Calculations on orthorhombic YbAuIn2 [Cmcm, no. 63] with PBE yield an E_f of -0.51 eV/atom.

With PBE+U, we obtain for monoclinic Ni4O5 [C2/m, no. 12] a calculated band gap Eg of 0.00 eV.

With r2SCAN+U, we obtain for ordered inverse spinel Mg2MnO4 (remark: the magnetic order is undecided) a largest site-resolved magnetic moment of 2.62 μB, a μ_0M_s of 0.49 T and a ferromagnetic stabilization energy relative to the lowest competing magnetic order of 0.0 meV per magnetic atom.

With PBE, we obtain for trigonal Ni2MnF6 [P312, no. 149] an E_f of -1.88 eV/atom.

Calculations on monoclinic PaTaO5 [C2/c, no. 15] with r2SCAN yield a cell volume per atom of 14.2 Å^3/atom.

Calculations on CaSO4 [P6422] with r2SCAN yield a cell volume per atom of 14.8 Å^3/atom. As measured, CaSO4 (P6422) has a volume of 14.73 Å³/atom (diffraction).

Calculations on tetragonal MnPdF4 [I-4m2, no. 119] (transition: Néel) with PBE force theorem yield a Weiss constant θ from force-theorem Jij of -277 K.

With r2SCAN, we obtain for rhombohedral ScHf2Ni9 [R-3m, no. 166] a calculated band gap Eg of 0.00 eV.

Calculations on Li5GaO4 [Pbca] with r2SCAN yield an electronic contribution to the dielectric constant from r2SCAN of 2.86.

Calculations on monoclinic MnO(OH) [P21, no. 4] with r2SCAN yield a mass density of 4.42 g/cm³, a ΔE vs. competing phases of 25 meV per atom and a cohesive energy of 4.49 eV/atom. In experiments on MnO(OH) (phase not stated), the density is 4.3 g/cm³.

With r2SCAN, we obtain for NiAs-type TiTe [P63/mmc, no. 194] (without spin polarization) a cell volume per atom of 21.3 Å^3/atom. When TiTe (P63/mmc) is measured, the volume is 20.34 Å³/atom (diffraction).

With r2SCAN, we obtain for SrRuSbF [P4/nmm] a cell volume per atom of 20.5 Å^3/atom.

With r2SCAN+rVV10, we obtain for monoclinic Bi9I2 [P21/m, no. 11] a net magnetic moment μ of 0.00 Bohr magnetons per atom.

With r2SCAN+rVV10, we obtain for trigonal CsPbLaF6 [P3, no. 143] a mass density of 6.53 g/cm³, a ΔE vs. competing phases of 19 meV per atom and a cohesive energy of 5.03 eV/atom.

Calculations on orthorhombic Li2FeF4 [Pbam, no. 55] with PBEsol+U+V (U and V by linear response) yield a largest atomic magnetic moment from PBEsol+U+V of 3.38 μB.

Calculations on GdPd2Sn [Fm-3m] with PBE yield an elastic shear modulus of 12.3 GPa and a modulus of elasticity in tension of 35 GPa.